DFT results

At the DFT (r2SCAN) level, monoclinic Al₄GeO₈ (space group C2/m) shows a magnetic moment per atom of 0.00 Bohr magnetons per atom. According to r²SCAN+rVV10, the (21-34) surface of LiSnS2 (space group R-3m) has a WF of 4.55 eV. According to r²SCAN+DMFT at 600 K with a fixed double counting, orthorhombic Mn-Co-Al compound Mn₂Co₃Al (space group Cmmm) has a relative DMFT spectral weight of the magnetic ions at the poorer gap edge (taken as 0 for no gap or a gap set by a wide band) of 0.00 % and a mean long-time local moment on manganese in dynamical mean-field theory of 3.13 μ_B. Experiment gives BaIrO3 (Pm-3m) a volume of 13.79 Å³/atom (diffraction). According to DFT (r2SCAN), monoclinic BaIrO₃ (barium iridium oxide) (space group C2/c) has a volume of 13.7 Å³ per atom. As measured, VKF3 (Pm-3m) has a volume of 14.10 Å³/atom (diffraction). At the r²SCAN+U level, perovskite VKF₃ shows a volume of 14.2 Å³ per atom. According to DFT (r2SCAN), CoAsP (space group P21/c) has a heat of formation of -0.41 eV per atom. At the DFT (r2SCAN) level, orthorhombic V-Ga-Sn compound V₂GaSn₂ (space group Cmce) shows a modulus of elasticity in shear of 69 GPa and a Young's modulus of 169 GPa. As measured, Ca3N2 (hexagonal) has a formation enthalpy of -432 kJ/mol. At the DFT (r2SCAN) level, β-Ca₃N₂ shows a heat of formation of -0.94 eV per atom. At the DFT (r2SCAN) level, orthorhombic Co₂SrGeN (space group Cmcm) shows a heat of formation of -0.41 eV per atom. At the DFT (r2SCAN) level, monoclinic Ho₆NiSe₅ (holmium nickel selenide) (space group C2/m) shows a volume of 23.5 Å³ per atom. As measured, Bi2O3 (P-421c) has a bulk modulus of 38 GPa (powder, synchrotron X-ray diffraction in a diamond anvil cell). According to r²SCAN+rVV10, Bi2O3 (space group P-421c) has a bulk modulus K of 42 GPa. At the the RPA on a reaction (on r²SCAN's orbitals) level, tetragonal ZrCo₂Si₂ (zirconium cobalt silicide) (space group I4/mmm) shows an energy released on reaction with solid S (RPA) of 1.93 eV per S atom. According to DFT (r2SCAN), the (100) surface plane of orthorhombic FeCoB (iron cobalt boride) (space group Fmmm) has a surface energy per unit area of 2.73 J/m^2. At the DFT (r2SCAN) level, Ti6Ge5 (space group Ibam) shows an electron-phonon resistivity at 300 K of 173.5 μΩ cm. According to DFT (r2SCAN), Sr3MgTa2O9 (space group P-3m1) has a volume of 12.8 Å³ per atom. According to r²SCAN+rVV10, monoclinic CaLu₂Te₄ (calcium lutetium telluride) (space group P2/m) has a modulus of elasticity in shear of 26 GPa and a Young's modulus of 64 GPa.